Computed values

crystal; symmetry; system; theory; remark; result; observed
hcp Ni; P63/mmc; (10-10) surface, 16.9 Å film; r²SCAN; doubtful: it includes the strain energy of another functional's geometry; surface energy per unit area 2.16 J m-2; Ni (Fm-3m): mean surface energy = 2.28 J/m² (crystal-vapor)
1T-SnSSe; -; 2D sheet, 3 layers; HSEsol; doubtful; electron affinity χ 5.65 eV; -
monoclinic TeSe5; C2; (1 0 0) slab, 5.3 Å film; PBE0@PBE; -; electron affinity χ 4.98 eV; -
beta-GaSe; -; -; HSE06@PBE; -; computed band gap 1.60 eV; band gap = 1.98 eV (295 K, optical absorption)
rhombohedral BiSbTe3; R3m; 2D sheet, 1 layer; r2SCAN+rVV10; doubtful: it includes the strain energy of another functional's geometry; heat of formation -0.14 eV per atom; -
hexagonal close-packed Ca; -; -; GGA-PBEsol; -; "unit-cell parameter a 3.841 Å; c-axis length 6.377 Å; D_calc 1.633 g/cm^3; average nearest-neighbor distance 3.841 Å; average distance from Ca to its 12 nearest neighbors 3.862 Å"; "a = 3.98, c = 6.52 Å (β, hcp); Ca (Fm-3m): density = 1.53 g/cm³ (298 K, from structural data)"
monoclinic Ag2CuSn; P21/m; (0 1 0) slab, 4.6 Å film; GGA-PBEsol; -; work function Φ 4.48 eV; -
cubic Ag2O; Pn-3m; -; GGA-PBEsol; -; cell volume per atom 17.3 A^3/atom; volume = 17.98 Å³/atom (diffraction)
monoclinic Pt3Ge; C2/m; -; GGA-PBE; doubtful; electronic density of states near the Fermi level (within about 0.2 eV) 0.245 states/eV per atom; -
trigonal Ta4NbVC2N4; P3m1; -; GGA-PBEsol; doubtful: it includes the strain energy of another functional's geometry; heat of formation -1.14 eV per atom; -
monoclinic CuAl5; P2/m; (0 0 1) slab, 20.0 Å film; EAM (force field); -; surface energy per unit area 0.92 J m-2; -
orthorhombic Au2AgSn; Cmcm; (0 0 1) slab, 7.4 Å film; r2SCAN+D3(BJ); doubtful; electronic density of states near the Fermi level (within about 0.2 eV) 0.389 states/eV per atom; -
hexagonal MoSSe; P-6m2; point defect Cl_S, 1 in 8; PBE+D3(BJ); -; "computed largest E_g near the Fermi energy 0.385 eV; computed HOMO-LUMO energy gap ΔE_HL 0.000 eV"; MoSSe (Janus 1H monolayer, P3m1): optical gap = 1.75 eV (monolayer, 77 K, photoluminescence)
B1 YSe; -; -; GGA-PBEsol; -; cell volume per atom 23.0 A^3/atom; volume = 23.19 Å³/atom (diffraction)
monoclinic Zr2GeSi3N8; C2/m; -; rSCAN; doubtful: it includes the strain energy of another functional's geometry; heat of formation -0.88 eV per atom; -
triclinic Ag4Ga4S6TeSe; P1; point defect Mg_Ga (site 3 of 4), 12.5% Mg; r2SCAN0; -; computed HOMO-LUMO energy gap ΔE_HL 0.000 eV; -
orthorhombic Pd2GaSb; Pmn21; (1 0 0) slab, 7.5 Å film; GGA-PBEsol; -; electronic density of states near the Fermi level (within about 0.2 eV) 0.428 states/eV per atom; -
rhombohedral ordered Si0.5Sn0.5; R-3m; point defect Ga_Si, 1 in 14; GGA-PBE; doubtful: it includes the strain energy of another functional's geometry; ΔE_sub 0.10 eV; -
orthorhombic V6O7F5; Amm2; -; GGA-PBEsol; -; "unit-cell parameter a 8.721 Å; length of lattice vector b 6.330 Å; c-axis length 6.835 Å"; -
Ba2SnTiO6; Fm-3m; -; GW (G₀W₀@PBEsol); -; computed band gap 4.36 eV; -
WSe2; -; point defect Bi_W in a sheet, 1 in 12; GGA-PBEsol; doubtful: it includes the strain energy of another functional's geometry; ΔE_sub 4.62 eV; -
orthorhombic W2MoSi6; Fmmm; -; GGA-PBE; -; "unit-cell parameter a 4.566 Å; length of lattice vector b 7.876 Å; c-axis length 13.70 Å"; -
SbAs3P3I3; -; 2D sheet; GGA-PBE; -; heat of formation 0.01 eV per atom; -
α-quartz SiO2; P3121; -; GGA-PBE; -; computed band gap 5.67 eV; band gap = 9.0 eV (quartz, approximate)